DFT results

r2SCAN meta-GGA predicts that orthorhombic GdLiO2 (space group #62) has a computed minimum direct energy gap of 3.20 eV.
r2SCAN meta-GGA gives CsLuZn3Te5 (space group R3m) a computed minimum direct energy gap of 1.63 eV.
r2SCAN meta-GGA predicts that Mn2OCl2 (space group P-3m1) has a density of 3.72 g/cm³, a decomposition energy ΔEd (compound minus competing phases) of 111 meV per atom and a cohesive energy (E_coh) of 4.00 eV per atom.
As measured, W2C (P-3m1) has a formation enthalpy of -26.4 kJ/mol (298 K). r²SCAN+rVV10 predicts that α-W2C (space group P-3m1) has a heat of formation of 0.05 eV per atom.
DFT (PBEsol) predicts that W2Mo2TcN3 (space group P3m1) has a net spin moment of 0.00 μ_B/atom.
In experiments on CrCl2 (Pnnm), the volume is 22.88 Å³/atom (diffraction). r²SCAN+U predicts that orthorhombic CrCl2 (chromium(II) chloride) (space group #58) has a V/N of 23.5 Å^3/atom.
rev-vdW-DF2 gives PtSe2Br6 (space group P-1) (remark: the crystal is unstable) a reaction energy for loss of bromine as a solid of -0.02 eV per Br atom.
r²SCAN+rVV10 predicts that monoclinic B3Co2Ta3Te (space group #12) has a maximum on-site magnetic moment of 1.37 Bohr magnetons, a saturation magnetisation μ_0M_s of 0.00 T, an absolute spin polarisation at the Fermi level of 0.0 % and an energy by which FM order is favored over the best competing order of -6 meV per magnetic atom.